[DFT-r2SCAN] monoclinic YTeF (C2/m): average volume per atom = 24.5 Å^3/atom
[DFT-r2SCAN] tetragonal ordered Rb2S0.5Se0.5 (P4/mmm) (remark: doubtful): hole effective mass mh* harmonically averaged over directions = 2.909 mₑ
[DFT-PBEsol] monoclinic GaAl3P3Sb (Cm): lowest zone-center optical phonon frequency (negative if imaginary) = 54.88 cm-1
[DFT-PBEsol] tetragonal YCuMnGe2 (I-4m2), -1.5% [110] uniaxial strain: average volume per atom = 16.5 Å^3/atom
[DFT-PBEsol] tetragonal In5P2Bi3 (I-4m2): lowest zone-center optical phonon frequency (negative if imaginary) = 17.13 cm-1
[MACE-MPA-0 (machine-learned potential)] trigonal ScLaPt2Al2 (P-3m1), pressurized to 4 GPa (remark: without LO-TO splitting): top zone-centre optical mode = 316 cm-1
[DFT-HSE06] rhombohedral SrNiBr6 (R-3m) (remark: doubtful: it relaxed to a cell whose proportions differ from the given one's by over 8%): formation energy = -1.04 eV per atom
[PET-OMat-S (machine-learned potential)] BiAuTe2 (R-3m): average volume per atom = 40.7 Å^3/atom
[DFT-PBEsol] MgZn2SSe2 (P3m1): average volume per atom = 18.1 Å^3/atom
[DFT-r2SCAN] tetragonal ordered Ca2Sb0.5As0.5 (P4/mmm): average volume per atom = 30.8 Å^3/atom
[PET-OMat-S (machine-learned potential)] orthorhombic Y2CoGe (Amm2): isotropic shear modulus μ (Hill approximation) = 26.52 GPa, VRH Young's modulus = 70.93 GPa, isotropic Poisson ratio (VRH) = 0.337, longitudinal sound speed in the polycrystalline material = 4.253 km s⁻¹, aggregate shear-wave velocity VS = 2.107 km s⁻¹, Debye temperature (elastic) = 253.2 K
[vdW-DF] cubic V2MoFe (Fm-3m): lowest zone-center optical phonon frequency (negative if imaginary) = 223.1 cm-1
[MACE-MPA-0 (machine-learned potential)] rhombohedral CdInPS (R3m): average volume per atom = 26.3 Å^3/atom
[DFT-PBEsol] AgInC4N4 (P-43m): isotropic shear modulus μ (Hill approximation) = 2.28 GPa, VRH Young's modulus = 6.68 GPa, C11 = 34.32 GPa, C12 = 31.66 GPa, C44 = 3.27 GPa
[DFT-r2SCAN] trigonal Ta3NbV2C6 (P3m1): formation energy = -0.65 eV per atom
[PBEsol+D3(BJ)] Sb2S2Se (R-3m), at 1 GPa: calculated direct band gap = 0.427 eV [measured: Sb2S2Se (alloy, Pnma): band gap = 1.42 eV (film, optical transmission)]
[PET-MAD-S 1.6 (machine-learned potential)] rhombohedral Hg2Zn3STe4 (R3m) (remark: without LO-TO splitting): top zone-centre optical mode = 300 cm-1
[r2SCAN+SOC] tetragonal CaFe2Al3 (P4/mmm): total magnetic moment per atom = 0.75 Bohr magnetons per atom
[DFT-PBEsol] tetragonal Rh2PtIn (I4/mmm) (remark: without LO-TO splitting): top zone-centre optical mode = 221 cm-1
[optB88-vdW] fluorite CdF2 (Fm-3m): average volume per atom = 13.6 Å^3/atom [measured: volume = 13.03 Å³/atom (diffraction)]
[v2-sregTM] orthorhombic Si4CGe3 (Amm2), pressurized to 12 GPa: N(E) within ~0.2 eV of EF = 0.071 states/eV per atom
[rev-vdW-DF2] CsHSe (Pm): calculated bandgap energy = 2.34 eV
[PET-MAD-S 1.6 (machine-learned potential)] FrCsAt2 (P4/mmm), -1.6% biaxial strain in the (001) plane: average volume per atom = 57.3 Å^3/atom
[DFT-HSE06] hexagonal Hf2SiO (P63/mmc): average volume per atom = 14.5 Å^3/atom
[DFT-r2SCAN] rhombohedral ScZn3InO6 (R3m), pressurized to 2 GPa: average volume per atom = 12.2 Å^3/atom
[HISS] orthorhombic Zr2PtSi2 (Immm): calculated bandgap energy = 0.00 eV
[DFT-r2SCAN] monoclinic CaPd2Sn (C2/m): average volume per atom = 21.2 Å^3/atom
[evGW0@r2SCAN] orthorhombic In3GaP3As (Amm2), under biaxial strain of +1% in the (001) plane: calculated direct band gap = 1.219 eV
[HISS] monoclinic InAl2NAs2 (Cm): average volume per atom = 19.0 Å^3/atom
[DFT-r2SCAN] monoclinic Zr3NbPd8 (C2/m): lowest zone-center optical phonon frequency (negative if imaginary) = 17.06 cm-1
[DFT (LDA)] ZnSnF6 (Fm-3m): compression modulus = 107 GPa
[DFT-r2SCAN] monoclinic YCuTe2 (Cm): highest zone-center phonon frequency of the computed cell = 183.9 cm-1